B1 RbI, P = 2 GPa; GW (G0W0@PBE); computed band-gap energy: 6.19 eV; vs measured: RbI (Fm-3m) at ambient pressure: band gap 5.8 eV
orthorhombic N1 Na1 O2 [Imm2], (010)-plane biaxial strain: -0.5%; HSE06@PBE; computed band-gap energy: 4.34 eV; vs measured: unstrained N1 Na1 O2 (Imm2): optical gap 3.14 eV (293.15 K, optical absorption edge)
Li2CN2 [I4/mmm], at 3 GPa; PW91; computed band-gap energy: 3.85 eV
ZnSiN2 [R-3m], +1.6% biaxial strain in the (0001) plane; PBE; computed band-gap energy: 1.93 eV
tetragonal As1 Nb1 Si1 [P4/nmm], P = 2 GPa; r²SCAN; computed band-gap energy: 0.00 eV; vs measured: As1 Nb1 Si1 (PbFCl type, P4/nmm) at ambient pressure: band gap 0 eV (a metal, no gap)
cubic SrF₂ [Fm3̄m], (110)-plane biaxial strain: +0.75%; HSE06@PBE; computed band-gap energy: 9.06 eV
antifluorite Na2Se [Fm-3m], +1% biaxial strain in the (111) plane; GW (G0W0@PBE); computed band-gap energy: 3.48 eV
trigonal Al2 In1 N3 [P3̄m1]; PBE0@PBE; computed band-gap energy: 4.56 eV